Computed values

According to r2SCAN meta-GGA, InGaN2 (space group R3m, No. 160) has a calculated lowest direct band-gap energy E_dir of 0.522 eV. When In0.5Ga0.5N (alloy, wurtzite, P63mc) is measured, the band gap is 1.75 eV (film, 295 K, optical absorption).
At the LDA (VWN) level, WMoS4 (space group P-6m2, No. 187) shows a calculated lowest direct band-gap energy E_dir of 1.490 eV. When Mo0.5W0.5S2 (alloy, 2H, P63/mmc) is measured, the smallest direct gap is 1.94 eV (80 K, reflectance spectroscopy).
At the GLLB-SC level, Mo2SeTe3 (space group P3m1, No. 156) (pressure: 4 GPa) shows a calculated lowest direct band-gap energy E_dir of 1.110 eV.
At the HSE03 level, MgSn5O6 (space group P4mm, No. 99) (keeping the CdSn5O6 lattice) shows a calculated lowest direct band-gap energy E_dir of 1.997 eV.
At the PBE+D3(BJ) level, Mo2Se3Te (space group Imm2, No. 44) ((010) plane strained biaxially by -0.75%) shows a calculated lowest direct band-gap energy E_dir of 0.883 eV. Measurements on Mo2Se3Te (alloy, P63/mmc) find an optical gap of 1.42 eV (1 layer, photoluminescence peak).
According to r2SCAN meta-GGA, a 2D sheet of molybdenum ditelluride has a calculated lowest direct band-gap energy E_dir of 1.127 eV.
According to HSE06@PBE, In4S3Se3 (space group P2/m, No. 10) has a calculated lowest direct band-gap energy E_dir of 1.050 eV.
According to PW91, Mg2ZrGeO6 (space group Pmm2, No. 25) has a calculated lowest direct band-gap energy E_dir of 2.952 eV.
At the HSE06@PBE level, HZO (space group Pc, No. 7) shows a calculated lowest direct band-gap energy E_dir of 5.757 eV.
According to DFT (PBEsol), altaite (lead telluride) ((001) plane strained biaxially by +1%) has a calculated lowest direct band-gap energy E_dir of 0.685 eV. Measurements on unstrained PbTe (rocksalt, Fm-3m) find a smallest direct gap of 0.32 eV (300 K).
At the GW (G0W0@PBE) level, Ba2AlNbO6 (space group Fm-3m) shows a calculated lowest direct band-gap energy E_dir of 4.582 eV.
At the PBE0@PBE level, tungsten trioxide (space group Cmcm, No. 63) shows a calculated lowest direct band-gap energy E_dir of 3.708 eV. In the lab, WO3 (P21/c) shows a smallest direct gap of 3.5 eV (direct optical gap, photoelectrochemical).
According to HSE06@PBE, Al4Te2SeS (space group P3m1) has a calculated lowest direct band-gap energy E_dir of 1.953 eV.
According to HSE06@PBE, Mg3ZnO4 (space group Pm-3m) (at 10 GPa) has a calculated lowest direct band-gap energy E_dir of 5.710 eV.
According to WC, cubic perovskite barium titanate has a calculated lowest direct band-gap energy E_dir of 1.883 eV. When it is measured, the band gap is 3.41 eV (thermal gap from high-temperature equilibrium conductivity (above 600 C), conductivity minimum vs PO2).
At the GW (G0W0@LDA) level, stishovite (SiO2) (space group P42/mnm) (+6.75% shear strain between [001] and [110]) shows a calculated lowest direct band-gap energy E_dir of 8.137 eV. As measured, unstrained SiO2 (P42/mnm) has an optical gap of 8.75 eV (single crystal, 290 K, optical absorption threshold).